G0W0 with spin-orbit coupling run on Mg2HgCdS4 in I-42m finished: calculated band gap = 3.11 eV
HSE06 hybrid DFT run on monoclinic Zn3(AsO4)2 in P21/c finished: calculated band gap = 4.35 eV
HSE06 hybrid DFT run on double perovskite Cs2NaScF6 finished: calculated band gap = 9.43 eV
GW (G₀W₀@r2SCAN) run on cubic ZrW2O8 in P213, start: r²SCAN finished: calculated band gap = 6.09 eV [observed: band gap 4.0 eV]
HSE06 hybrid DFT run on orthorhombic CaPbO3 in Pnma finished: calculated band gap = 1.76 eV
HSE06 hybrid DFT run on triclinic Lu17Al6WO36 in P1 finished: calculated band gap = 2.76 eV
DD-r2SCANH with spin-orbit coupling run on CdGa2GeN4 in I-42m finished: calculated band gap = 2.76 eV
HSE06+D3 run on orthorhombic PtAsS in Pbcn finished: calculated band gap = 2.06 eV
HSE06 hybrid DFT run on monoclinic BaBi2O4 in C2/c finished: calculated band gap = 3.94 eV
r2SCANh run on trigonal LuCuTe2 in P3m1 finished: calculated band gap = 1.41 eV
GW (G₀W₀@r2SCAN) run on bixbyite In2O3, start: r²SCAN finished: calculated band gap = 2.90 eV [observed: optical gap 3.7 eV (roughly, the onset of strong absorption, above a weak onset, at an unstated temperature)]
HSE06 hybrid DFT run on orthorhombic Ge4Se9 in Pca21 finished: calculated band gap = 2.28 eV
HSE06 hybrid DFT run on tetragonal BaO2 in I4/mmm finished: calculated band gap = 3.72 eV
vdW-DF-cx run on monoclinic Hf8SnTe7Se32 in C2/m finished: calculated band gap = 0.21 eV
HSE06 hybrid DFT run on monoclinic HfTeO5 in Cc finished: calculated band gap = 3.09 eV
HSE06 hybrid DFT run on Sr2Sb2O7 weberite finished: calculated band gap = 3.34 eV [observed: band gap 3.86 eV]